DFT results

1. Y4Al3GaO12 in P-1: MACE-MPA-0+D3(BJ) (machine-learned potential) average volume per atom 10.5 Å^3/atom
2. Mn<sub>2</sub>Fe<sub>2</sub>PdNi in Amm2: DFT-PBEsol (remark: doubtful) average volume per atom 11.4 Å^3/atom
3. Sn3BiTe4 in R-3m: PET-OMAD-S (machine-learned potential) average volume per atom 31.2 Å^3/atom
4. HfZrTaNbSn<sub>2</sub> in C2: DFT-PBEsol average volume per atom 20.5 Å^3/atom
5. Hf<sub>2</sub>SiGeO<sub>8</sub> in I-4m2: DFT-HSE06 average volume per atom 11.1 Å^3/atom
6. Mg<sub>2</sub>Si in P-62m: DFT-PBEsol average volume per atom 19.3 Å^3/atom; vs expt.: Mg2Si (Fm-3m): volume = 21.34 Å³/atom (diffraction)
7. Pd<sub>8</sub>Zn<sub>3</sub> in C2/m: DFT-PBEsol average volume per atom 14.2 Å^3/atom
8. GeSnSTe in Cm: PET-OMAD-S (machine-learned potential) average volume per atom 24.9 Å^3/atom
9. Cu2SiSeTe2 in Cmc21: AM05 average volume per atom 24.4 Å^3/atom
10. Mg<sub>3</sub>ZnBi<sub>2</sub>Sb<sub>2</sub>N<sub>8</sub> in P1: DFT-PBEsol average volume per atom 14.9 Å^3/atom
11. MgCdZn<sub>2</sub>SeS<sub>3</sub> in Cm: DFT-PBEsol average volume per atom 22.2 Å^3/atom
12. Bi2Ge2O7 in C2/m: DFT-r2SCAN average volume per atom 14.7 Å^3/atom
13. W<sub>4</sub>Ir<sub>5</sub>Zn in P4/mmm: DFT-PBEsol average volume per atom 14.5 Å^3/atom
14. Sc<sub>2</sub>Zr<sub>2</sub>O<sub>7</sub> in C2/m: MACE-MPA-0 (machine-learned potential) average volume per atom 15.2 Å^3/atom
15. CuCd<sub>2</sub>GaTe<sub>2</sub>S<sub>2</sub> in C2: DFT-HSE06 average volume per atom 26.4 Å^3/atom
16. U3O8 in P-62m: DFT-PBEsol average volume per atom 14.8 Å^3/atom; vs expt.: U3O8 (C222): volume = 15.08 Å³/atom (diffraction)
17. LiCo2Si in Fm-3m: DFT-PBEsol average volume per atom 9.9 Å^3/atom
18. In<sub>5</sub>Sn in R32: DFT-r2SCAN (remark: doubtful: it relaxed to a cell whose proportions differ from the given one's by over 8%) average volume per atom 26.7 Å^3/atom
19. Zr<sub>10</sub>MoW in P-1: DFT-PBEsol average volume per atom 20.9 Å^3/atom
20. Hf<sub>3</sub>UN<sub>4</sub> in Pm-3m: HISS average volume per atom 12.1 Å^3/atom
21. Y<sub>2</sub>Sc<sub>4</sub>InGaC<sub>2</sub> in I4/mmm: DFT-r2SCAN average volume per atom 20.0 Å^3/atom
22. LiVSi<sub>2</sub>O<sub>6</sub> in C2/c: DFT-r2SCAN average volume per atom 10.5 Å^3/atom; vs expt.: volume = 10.33 Å³/atom (diffraction)
23. Fr<sub>2</sub>ZnCdAs<sub>2</sub> in Amm2: DFT-r2SCAN average volume per atom 34.3 Å^3/atom
24. Al5P2As3 in C2: DFT-HSE06 average volume per atom 21.9 Å^3/atom